[SevenNet-0 (machine-learned potential)] orthorhombic ordered PbS0.75Se0.25 (Pmmm): shear modulus (Hill average) = 20.24 GPa, Young's modulus (Hill average) = 53.22 GPa, Poisson's ratio (Hill average) = 0.315, longitudinal speed of sound in a polycrystal = 3.164 km/s, transverse speed of sound in a polycrystal = 1.645 km/s, elastic Debye temperature = 180.8 K
[PBEsol] trigonal InGaAsSb (P3m1), (11-20) face, 8.6 Å film: electron affinity = 3.91 eV
[SevenNet-0 (machine-learned potential)] tetragonal RhAl3 (P4/mmm), point defect Zn_Rh, 1 in 8: substitution energy = 2.52 eV
[HSEsol] CuPt-ordered In0.5Ga0.5Sb, neutral point defect Ga_Sb (next to 1 Ga and 3 In), 28-atom cell: largest spin moment on one atom = 0.000 μB
[PBEsol] orthorhombic InAl6P5As2 (Imm2), point defect Ge_P (site 2 of 5), 20% Ge: lattice constant a = 3.922 Å, lattice constant b = 3.955 Å, lattice constant c = 40.20 Å, mean distance from the doped site to its 4 nearest neighbours = 2.507 Å, change in volume per atom = 2.236 %
[PBEsol] monoclinic ordered Mg0.5Hg0.5O (C2): volume = 14.4 Å³/atom
[PBE] Ta2SiS2 (R-3m): density of states within about 0.2 eV of the Fermi level = 0.336 states/eV per atom
[r2SCAN] trigonal NbReSi (P31m), point defect Al_Si (6-fold site), 1 in 9: substitution energy = 0.70 eV
[PBEsol] muriate of potash, (001)-oriented film, about 12 Å thick, with Tl for the outermost K: calculated smallest direct gap = 2.985 eV
[PBEsol] NbMo2 (Fmmm), (010) surface, 11.3 Å film: work function = 4.59 eV
[PBEsol] rhombohedral ruthenium monoaluminide (R-3m), point defect Sn_Al, under -1.5% of biaxial strain in the (111) plane, 1 in 16: substitution energy = 1.33 eV
[PET-OMAD-S (machine-learned potential)] Ti2CuAl (Pmmm), (110) surface, 4.7 Å film: surface energy = 1.74 J/m2
[SCAN] trigonal HgZnSeTe (P3m1), (11-20) face, 12.9 Å film (remark: doubtful: it includes the strain energy of another functional's geometry): surface energy = 0.20 J/m2
[r2SCAN] tetragonal Cu3PTe4 (I-42m), point defect Zn_Cu (site 1 of 2), 1 in 12: substitution energy = -0.27 eV
[HSE06@PBE] monoclinic zirconium disulphide (P21/c), (001) face, 15.6 Å film: ionization energy = 5.92 eV; vs measured: ZrS2 (P-3m1): ionisation energy 6.9 eV (single crystal, (001) face, photoemission threshold)
[SCAN] MnP-type nickel monosilicide (remark: doubtful: it includes the strain energy of another functional's geometry): formation energy = -0.50 eV/atom; vs measured: formation enthalpy -85.3 kJ/mol, or -0.442 eV/atom (298 K)
[CHGNet 0.3.0 (machine-learned potential)] breithauptite (NiSb) (P63/mmc): volume = 17.6 Å³/atom; vs measured: volume 17.22 Å³/atom (diffraction)
[optB88-vdW] La4InSnGe4 (P4/m), neutral Sn-on-Ge antisite, 30-atom cell, from the pure elements (remark: doubtful: it includes the strain energy of another functional's geometry): formation energy = 0.53 eV
[PBEsol] C54 titanium digermanide, (001) face, 6.6 Å film: work function = 4.10 eV
[HSE06@PBE] trigonal ordered Cd0.5Zn0.5Se (P3m1), (11-20) face, 6.2 Å film: calculated band gap = 2.84 eV; vs measured: bulk Cd0.5Zn0.5Se (alloy, F-43m): band gap 2.1 eV (experimental value quoted from Adachi's 2009 compilation)
[PBEsol] monoclinic WSnTe3Se (C2/m): formation energy = -0.06 eV/atom
[PBE+D3(BJ)] monoclinic nickel hexathiohypodiphosphate (C2/m) (remark: not the ground state): volume = 17.8 Å³/atom
[r2SCAN] monoclinic HfZrTi2N4 (C2/m), neutral point defect Va_Hf, 32-atom cell: mean outward shift of the defect site's first shell of neighbours = 0.080 Å, largest shift of a host atom = 0.162 Å
[PBEsol] tetragonal sodium lanthanum titanate (I-42m), point defect Ca_Na, 1 in 4 (remark: doubtful: two programs disagree under PBEsol): net spin moment of the cell = 0.331 μB
[PBEsol] RbNaTiF6 (F-43m), (110) surface, 9.0 Å film: electron affinity = 4.16 eV
[PBE] Hf2CN (R-3m), neutral C vacancy, 28-atom cell, from the pure elements (remark: doubtful: it includes the strain energy of another functional's geometry): formation energy = 2.23 eV
[PBE] AlTaO4 (C2/m), (001) surface, 6.2 Å film: electron affinity = 2.55 eV
[r2SCAN] trigonal TiMoCN (P3m1), point defect In_Mo, 1 in 9: lattice constant a = 2.986 Å, lattice constant c = 5.448 Å, mean distance from the doped site to its 6 nearest neighbours = 2.324 Å, change in volume per atom = 2.097 %
[PBE] tetragonal nickel sulphide (P42/mmc), neutral point defect H_i, 32-atom cell: largest shift of a host atom = 0.074 Å
[PBEsol] RhCo (P-6m2), (11-20) surface, 9.2 Å film: surface energy = 2.74 J/m2
[PET-OMAD-S (machine-learned potential)] orthorhombic HfWO4 (Cmmm) (remark: without LO-TO splitting): highest zone-center phonon frequency = 720 cm-1
[HSE06@PBE] scheelite-type zirconium(IV) silicate: calculated widest gap near the Fermi level = 6.346 eV, calculated gap between filled and empty levels = 6.346 eV; vs measured: ZrSiO4 (amorphous): band gap 6.0 eV